TiSiGe in F222, (110) surface, t_film = 8.5 Å by vdW-DF-cx (remark: doubtful: it includes the strain energy of another functional's geometry) → surface formation energy 2.22 J/m^2
TaVH in Fdd2, (010) surface, t_film = 4.5 Å by DFT-PBE → WF 4.42 eV
ZrSSe in P3m1, sheet, 3 layers thick by PBE+D3(BJ) → cleavage energy 0.46 J/m^2
Bi2Sb2Se3Te3 in C2/m, sheet, 1 layer by r²SCAN+D4 → ionization potential 5.44 eV
CuInO₂ in P3m1 by DFT-PBEsol → mean atomic volume 13.8 Å^3/atom; vs observed: CuInO2 (R-3m): volume = 13.60 Å³/atom (diffraction)
Cs3BiAs2F18 in P-3 by DFT (LDA) → enthalpy of formation -2.56 eV/atom
CoNiSi4 in C2/m, (100) surface, 12.3 Å film by WC (remark: doubtful: it includes the strain energy of another functional's geometry) → surface formation energy 1.50 J/m^2
ordered MoSe₁.₅Te₀.₅ in P3m1, N dopant on a Se site (site 3 of 3), biaxial ε∥ = -1.5% on (0001), doping level 1/12 by PET-OMat-S+D3(BJ) (machine-learned potential) → energy of substitution 1.43 eV
TiZrS4 in P-3m1 by r²SCAN+D3(BJ) → cell length a 3.548 angstrom, lattice constant c 22.99 angstrom
BiSbS₃ in C2/m, sheet, 2 layers thick by PET-OMAD-S+D3(BJ) (machine-learned potential) → cleavage energy 0.56 J/m^2
Hf2Sn2Te3SSe4 in P1 by DFT-r2SCAN → me* 0.56 m_0
ordered SnS₀.₅SeTe₀.₅ in Pm, sheet, 1 ML by r²SCAN+D3(BJ) → average nearest-neighbor distance 2.681 angstrom, vertical distance between the top and bottom atoms 3.409 angstrom, cell length a 3.869 angstrom, lattice parameter b 6.636 angstrom
HfZrSnSe6 in P3m1, As substituting for Se (site 1 of 6), 1 in 24 by DFT-PBE (remark: doubtful: it includes the strain energy of another functional's geometry) → energy of substitution 1.45 eV
W2SiGe3 in Amm2 by PET-MAD-S 1.6 (machine-learned potential) (remark: without LO-TO splitting) → top zone-centre optical mode 338 cm⁻¹
TlGaS2 in P3m1, sheet, 1 layer by PET-MAD-S 1.6+D3(BJ) (machine-learned potential) → enthalpy of formation -0.45 eV/atom
ordered Si₀.₇₅Ge₀.₂₅O₂ in P3 by rigid-ion Morse (force field) → highest zone-center phonon frequency of the computed cell 1117 cm⁻¹
WC-type MoC, (112̄0) surface, t_film = 5.8 Å by DFT-PBEsol → average nearest-neighbor distance 2.078 angstrom, slab thickness between the outermost nuclei 4.126 angstrom, minimum interatomic distance 2.018 angstrom
trirutile Li₂TiF₆, (001) surface, t_film = 13.4 Å by DFT-PBEsol → ionization potential 8.34 eV
FeSi-type CrSi, neutral interstitial H, chromium-rich, 32 atoms/cell by DFT-PBEsol → E_f -0.03 eV
ordered Be₅Zn₀.₅Cd₀.₅O₆ in P1 by DFT-PBE → mean bond length at the Cd site for 4-fold coordination 2.097 angstrom
TiPBr in P3m1, sheet, 1 layer by r²SCAN+D3(BJ) (remark: doubtful) → ionization potential 5.75 eV
MoSeS, sheet by DFT-PBE (remark: doubtful: the cell and its end members may not have kept one structure) → mixing enthalpy ΔH_mix with respect to MoS₂ and MoSe₂ in the same 2D structure -1.184 meV atom⁻¹
H2CdO2, sheet by DFT-PBE → ionization potential 4.18 eV
double perovskite LiLa₂TaO₆, (010) surface, t_film = 11.5 Å by HSE06@PBE → theoretical direct gap Eg,dir 5.262 eV
β-HgS in F4̄3m, Li dopant on a Hg site, on 1 of 16 sublattice sites by DFT-PBEsol → energy of substitution -1.18 eV
wurtzite CdTe in P6₃mc, (112̄0) surface, t_film = 6.9 Å by PBE0@PBE → theoretical direct gap Eg,dir 3.177 eV; vs observed: CdTe (P63mc): band gap = 1.47 eV (film, UV-Vis absorption)
Ta₃GeSi₅, (001) film, film thickness ca. 13 Å, {0001} surface in the underlying hexagonal setting, Ga substitution at the outermost Si positions by DFT-PBE → average nearest-neighbor distance 2.618 angstrom, vertical distance between the top and bottom atoms 11.62 angstrom, distance from a substituted site to the nearest host atom in the film 2.743 angstrom
CdZn₅O₆ in P3m1, neutral O-site vacancy (site 6 of 6), supercell of 36 atoms by DFT-PBE → avg. 1NN radial relaxation around the defect (+ outward, − inward) -0.174 angstrom, largest host-atom relaxation distance 0.299 angstrom
ZrPt₂Se₆ in P3̄m1, P dopant on a Se site (site 2 of 3), on 1 of 24 sublattice sites by rev-vdW-DF2 → N(E) within ~0.4 eV of EF 0.233 states/eV per atom
half-Heusler ScAuSn in F4̄3m, Sb dopant on a Sn site, on 1 of 8 sublattice sites by DFT-PBEsol → theoretical E_LUMO − E_HOMO 0.000 eV
NbSeSBr₂ in P1̄ by DFT (LDA) (remark: doubtful) → me* 1.83 m_0
LiSrCa₃GaAs₄ in Cm by DFT-PBE → mean atomic volume 25.3 Å^3/atom